Simulation summary

Within GGA-PBEsol, LaAmI6 [P-6, #174] (SL with (m, n) = (1, 1)) (remark: doubtful) is found to have a N(E) within ~0.4 eV of EF of 0.984 states/eV per atom and a degree of spin polarisation around EF of 82.18 %.

Within HSE, SrY2Se2S2 [P2, #3] (SL with (m, n) = (2, 2)) is found to have a calculated energy gap of 2.24 eV.

Within HSE, ordered Al0.5In0.5Se [Pmmn, #59] (SL with (m, n) = (2, 2)) is found to have a heat of formation of -0.64 eV/atom.

BaZnO2 [R-3m] was studied in GGA-PBEsol, where its volume equals 21.7 Å³ per atom. Experimentally, BaZnO2 (P3121) has a volume of 16.84 Å³/atom (diffraction).

HfPdNiAl [F-43m, #216] was studied in HSE, where its N(E) within ~0.4 eV of EF equals 0.463 states/eV per atom.

BaCaZrPbO6 [C2/m, #12] (SL with (m, n) = (2, 2)) was studied in HSE, where its calculated energy gap equals 3.74 eV.

InGaSe3 [R3m] was studied in SevenNet-l3i5+D3(BJ) (machine-learned potential), where its heat of formation equals -0.53 eV/atom.

Within SevenNet-l3i5 (machine-learned potential), YPd2SiP [I4mm, #107] is found to have a heat of formation of -0.99 eV/atom.